Ag3GaAl2 (Pmmn, No. 59), (010) face, d_slab = 8.7 Å; r²SCAN; DOS near EF (about ±0.2 eV) 0.271 states/eV per atom
TiIrAu (C2/m, No. 12), (100) face, d_slab = 4.4 Å; r2SCAN+SOC (remark: doubtful); DOS near EF (about ±0.2 eV) 0.595 states/eV per atom
Mg3Y3Rh2Zn (P-62m, No. 189), (10-10) face, d_slab = 12.8 Å; HSE (remark: doubtful); DOS near EF (about ±0.2 eV) 0.660 states/eV per atom
Mg4PtPdGe2, (11-20) surface slab, ~9 Å thick; AM05; DOS near EF (about ±0.2 eV) 0.224 states/eV per atom
Bi2AsS (R-3m, No. 166), (11-20) face, d_slab = 4.0 Å; GGA-PBEsol; DOS near EF (about ±0.2 eV) 0.357 states/eV per atom
TaNbCrRu, (110) film, about 11 Å thick, with Ti for the outermost Cr; GGA-PBEsol; DOS near EF (about ±0.2 eV) 0.911 states/eV per atom
MnFeAs (F-43m, No. 216), (110) face, d_slab = 7.7 Å; GGA-PBEsol (remark: doubtful); DOS near EF (about ±0.2 eV) 0.803 states/eV per atom; spin polarisation near the Fermi level 54.55 %; maximum atom-resolved spin moment 2.900 μB
Y2Ni2Te (P-6m2, No. 187); GGA-PBEsol; DOS near EF (about ±0.2 eV) 1.194 states/eV per atom; Voigt–Reuss–Hill shear modulus 28.78 GPa; Hill-averaged Young's modulus 77.66 GPa; stiffness matrix element C11 121.0 GPa; stiffness matrix element C12 68.45 GPa; stiffness matrix element C13 64.26 GPa
Mg7Sn (I4/mmm), (100) surface, 8.9 Å film; optB88-vdW (remark: doubtful); DOS near EF (about ±0.2 eV) 0.412 states/eV per atom
Pt7Ag2 (P-31m, No. 162); r²SCAN; DOS near EF (about ±0.2 eV) 1.070 states/eV per atom
V6W5Mo (Immm, No. 71), (001) face, d_slab = 6.4 Å; r²SCAN; DOS near EF (about ±0.2 eV) 1.078 states/eV per atom
Heusler ScPd2Sn (Fm-3m, No. 225), (110) face, d_slab = 6.9 Å; HSE; DOS near EF (about ±0.2 eV) 0.330 states/eV per atom
Ti2Ta2C3 (C2/m); HSE; DOS near EF (about ±0.2 eV) 0.241 states/eV per atom
Nb5Ga3 (I4/mcm), (101) surface, 4.5 Å film; r2SCAN+SOC; DOS near EF (about ±0.2 eV) 0.772 states/eV per atom
UPtAl (P-62m, No. 189); GGA-PBEsol; DOS near EF (about ±0.2 eV) 1.704 states/eV per atom; spin polarisation near the Fermi level 69.23 %; maximum atom-resolved spin moment 1.732 μB [experimental value: ordered moment 1.16 μB (for U, 2 K, polarized neutron diffraction)]
Mg2Rh3Si (Cmmm, No. 65), (010) face, d_slab = 19.0 Å; optB88-vdW; DOS near EF (about ±0.2 eV) 0.334 states/eV per atom
LaNi4In6 (I-42m, No. 121), (001) face, d_slab = 4.7 Å; r²SCAN; DOS near EF (about ±0.2 eV) 0.480 states/eV per atom
TaNi4Ga (C2/m), (010) surface, 3.9 Å film; GGA-PBEsol; DOS near EF (about ±0.2 eV) 1.266 states/eV per atom
Mn6CN2 (P-31m, No. 162), (11-20) face, d_slab = 7.1 Å; HSE; DOS near EF (about ±0.2 eV) 0.196 states/eV per atom; spin polarisation near the Fermi level 28.99 %; maximum atom-resolved spin moment 3.464 μB
Cu3In (P63/mmc, No. 194), (0001) face, d_slab = 8.6 Å; PBEsol+D3(BJ); DOS near EF (about ±0.2 eV) 0.379 states/eV per atom
Nb2CSb (R-3m, No. 166), (11-20) face, d_slab = 11.4 Å; BLYP; DOS near EF (about ±0.2 eV) 0.728 states/eV per atom
AgSn5 (Cmmm, No. 65), (010) face, d_slab = 22.0 Å; WC (remark: doubtful); DOS near EF (about ±0.2 eV) 0.452 states/eV per atom
UNI (P4/nmm, No. 129), 2D sheet, N = 2 layers; BEEF-vdW (remark: doubtful); DOS near EF (about ±0.2 eV) 1.314 states/eV per atom; spin polarisation near the Fermi level 100 %
MgNiN (P4/mmm, No. 123); HSE; DOS near EF (about ±0.2 eV) 0.167 states/eV per atom; spin polarisation near the Fermi level -88.77 %; maximum atom-resolved spin moment 0.856 μB
Nb4W3 (R-3m, No. 166), (0001) face, d_slab = 19.4 Å; HSE (remark: doubtful); DOS near EF (about ±0.2 eV) 0.573 states/eV per atom
SrAu2Zn2 (P4/nmm, No. 129); TM (remark: doubtful: the k-mesh, or the interpolation on it, may be too coarse); DOS near EF (about ±0.2 eV) 0.464 states/eV per atom
Fe4CoAl2 (R-3m, No. 166), (0001) face, d_slab = 11.5 Å; GGA-PBEsol; DOS near EF (about ±0.2 eV) 0.764 states/eV per atom; spin polarisation near the Fermi level 5.13 %; maximum atom-resolved spin moment 2.598 μB
LaZrCu (Cmcm, No. 63), (001) face, d_slab = 4.9 Å; GGA-PBEsol; DOS near EF (about ±0.2 eV) 1.547 states/eV per atom
Mg2Sc2Cu (I4/mmm, No. 139), (110) face, d_slab = 6.9 Å; r²SCAN; DOS near EF (about ±0.2 eV) 0.935 states/eV per atom
V (Im-3m), (10-11) surface, 10.2 Å film; GGA-PBEsol; DOS near EF (about ±0.2 eV) 1.618 states/eV per atom
Y6GaTe5 (C2/m), (010) surface, 6.4 Å film; HSE; DOS near EF (about ±0.2 eV) 0.430 states/eV per atom
V4Ru4Ni5 (I4/m, No. 87), (100) face, d_slab = 9.2 Å; HSE; DOS near EF (about ±0.2 eV) 0.448 states/eV per atom